Calculated properties

| compound | symmetry | case | method | remark | result | experiment |
|---|---|---|---|---|---|---|
| SrBi2Nb2O9 | Cmc21 | (111) surface | DFT (r2SCAN) | - | specific surface energy 0.88 J/m² | - |
| barium hafnium nitride (BaHfN$_2$) | P4/nmm, No. 129 | - | DD-RSH-CAM with spin-orbit coupling | - | calculated energy gap 2.53 eV | band gap = 2.17 eV (polycrystal, optical absorption edge) |
| calcium tin oxide (Ca$_2$SnO$_4$) | Pbam, No. 55 | (011) slab | DFT (r2SCAN) | - | specific surface energy 1.38 J/m² | - |
| Ca-Rh-Zn compound Ca$_2$RhZn$_3$ | R-3m, No. 166 | (10-11) slab | DFT (r2SCAN) | - | work function φ 2.58 eV | - |
| Sc2Mg3Co | P4/mmm | (001) surface | DFT (r2SCAN) | on the first side of (001), C next to Mg, H to Sc | CH$_4$ dissociated-state energy with the fragments next to each other (r2SCAN meta-GGA) 0.40 eV | - |
| La$_4$SbTe$_7$ | P-4m2, No. 115 | (112) slab | DFT (r2SCAN) | - | work function φ 4.09 eV | - |
| ThRu2B2 | Fddd | (111) surface | DFT (r2SCAN) | - | specific surface energy 1.93 J/m² | - |
| Ca2AsBr | R-3m | - | DFT (r2SCAN) | - | formation energy -1.80 eV per atom | - |
| cadmium zinc telluride (Cd$_3$ZnTe$_4$) | I-42m, No. 121 | - | QSGW with the vertex | - | quasiparticle band gap from QSGW including vertex corrections 2.03 eV; vertex-corrected QSGW direct band gap 2.03 eV | - |
| zirconium indium nitride (Zr$_4$In$_2$N) | I4$_1$/amd, No. 141 | - | DFT (r2SCAN) | - | theoretical density 7.38 g/cm^3; E$_{hull}$ (compound itself excluded from the hull) 51 meV/atom; cohesive energy E$_c$ 5.44 eV per atom; N(E$_F$) 0.42 per eV per atom | - |
| barium oxide (Ba$_4$O$_3$) | R-3m, No. 166 | (0001) slab | DFT (r2SCAN) | - | specific surface energy 0.48 J/m² | - |
| barium erbium selenide (BaEr$_2$Se$_4$) | Pnma, No. 62 | - | hybrid DFT (HSE06) | 4f levels left out | calculated energy gap 2.10 eV | - |
| barium sulfide (BaS$_3$) | P-42$_1$m, No. 113 | - | r²SCAN+rVV10 | - | theoretical density 3.95 g/cm^3; E$_{hull}$ (compound itself excluded from the hull) -53 meV/atom; cohesive energy E$_c$ 4.19 eV per atom | density = 3.94 g/cm³ (single crystal, X-ray density, X-ray diffraction) |
| Sc2MoO6 | P42/mnm | - | r²SCAN+rVV10, without spin-orbit coupling, averaged at 300 K, over all directions | - | average hole effective mass 2.11 m_0 | - |
| tantalum gallium boride (Ta$_4$GaB) | P4/nbm, No. 125 | (201) slab | DFT (r2SCAN) | - | work function φ 3.93 eV | - |
| TiAsTe | Immm | (011) surface | DFT (r2SCAN) | - | H$_2$O adsorption energy ΔE$_{ads}$ in the molecular state from r2SCAN -0.45 eV | - |